Simulation summary

We ran CAM-B3LYP+SOC on Pb$_2$HgSe$_2$Te (P-3m1) and found that its V/N is 29 Å3/atom.
When In2GaAlP4 (P3m1) (at 2 GPa) is calculated with GAM, the V/N is 23 Å3/atom.
We ran HSE06 on PtAl4Si (P4/mmm) and found that its V/N is 17 Å3/atom.
When Al3BN2As2 (P3m1) is calculated with HSE06, the V/N is 14 Å3/atom.
We ran SevenNet-l3i5 (machine-learned potential) on B$_2$CO (I-42d) (at 2.5 GPa) and found that its V/N is 6 Å3/atom.
We ran PBEsol on B$_2$AsN (P-4m2) (at 4 GPa) and found that its V/N is 9 Å3/atom.
When CaLa$_2$SnN (P4/mmm) is calculated with PET-MAD-S 1.6 (machine-learned potential), the V/N is 26 Å3/atom.
When rhombohedral lanthanum aluminate (R-3c) (ε_[1-100] = +2.4%, uniaxial) is calculated with r2SCAN, the V/N is 11 Å3/atom. Experiment gives unstrained LaAlO3 (R-3c) a volume of 10.85 Å³/atom (diffraction).
When Mg$_2$CdZnSe$_3$S (Cm) is calculated with PBEsol, the V/N is 25 Å3/atom.
When Sn$_2$TiTe$_6$ (R-3) is calculated with rVV10 (remark: doubtful: it relaxed to a cell whose proportions differ from the given one's by over 8%), the V/N is 32 Å3/atom.
When tetragonal BaO2 (I4/mmm) (-3% biaxial strain in the (110) plane) is calculated with r2SCAN, the V/N is 16 Å3/atom. Experiment gives unstrained BaO2 (I4/mmm) a volume of 16.33 Å³/atom (diffraction).
We ran r2SCAN on radium fluoride (Fm-3m) and found that its V/N is 22 Å3/atom. As measured, it has a volume of 21.52 Å³/atom (diffraction).
We ran PBEsol on Ti4ZnPt (Cmmm) and found that its V/N is 16 Å3/atom.
When BeHgS$_2$ (Pmc2$_1$) is calculated with r2SCAN+SOC, the V/N is 19 Å3/atom.
We ran HSE06 on InVO4 (I41/amd) and found that its V/N is 12 Å3/atom. In experiments on InVO4 (Cmcm), the volume is 13.53 Å³/atom (diffraction).
When MnRu3Ga2 (P-3m1) is calculated with r2SCAN, the V/N is 13 Å3/atom.
When HgPAs (R3m) is calculated with PET-OMat-S (machine-learned potential) (remark: doubtful: it relaxed to a cell whose proportions differ from the given one's by over 8%), the V/N is 28 Å3/atom.
When BaLi$_2$HfSe$_3$S (Cm) is calculated with PBEsol, the V/N is 25 Å3/atom.
We ran PET-MAD-S 1.6 (machine-learned potential) on CdHg3Zn2Te6 (P3m1) and found that its V/N is 33 Å3/atom.
When In$_4$Si$_3$GeO$_{14}$ (R-3m) is calculated with PBEsol, the V/N is 10 Å3/atom.
We ran rev-vdW-DF2 on Hf$_3$TiSn$_2$ (Fmm2) and found that its V/N is 22 Å3/atom.
When Hf$_2$AgNi (Amm2) is calculated with LDA, the V/N is 17 Å3/atom.
We ran r2SCAN+SOC on Sc$_2$Co$_3$Ga (R-3m) (at 5 GPa) and found that its V/N is 13 Å3/atom.
We ran PBEsol on NbVCN (P-6m2) and found that its V/N is 10 Å3/atom.
We ran SG4 on magnesium gallate (Cmcm) and found that its V/N is 9 Å3/atom.
When ZrGeO4 (I41/a) (-0.8% biaxial strain in the (100) plane) is calculated with rigid-ion Morse (force field), the V/N is 10 Å3/atom. In the lab, unstrained ZrGeO4 (I41/a) shows a volume of 10.41 Å³/atom (diffraction).
When tungsten ditelluride (R3m) ((0001) in-plane biaxial strain of -1.5%) is calculated with rev-vdW-DF2, the V/N is 25 Å3/atom.
When SrLaZn$_3$In (P3m1) is calculated with PBEsol, the V/N is 25 Å3/atom.
We ran SevenNet-0 (machine-learned potential) on Re$_2$CoSn$_3$ (Cmmm) and found that its V/N is 20 Å3/atom.
When Sn$_2$SiGe$_5$ (Cm) is calculated with HSE06, the V/N is 25 Å3/atom.
We ran AM05 on HgTe (F-43m) (at 1 GPa) and found that its V/N is 34 Å3/atom. Experiment gives HgTe (F-43m) at ambient pressure a volume of 33.50 Å³/atom (diffraction).
When Au$_5$Sn (R32) is calculated with PET-OMAD-S (machine-learned potential), the V/N is 18 Å3/atom. In the lab, it shows a volume of 17.88 Å³/atom (diffraction).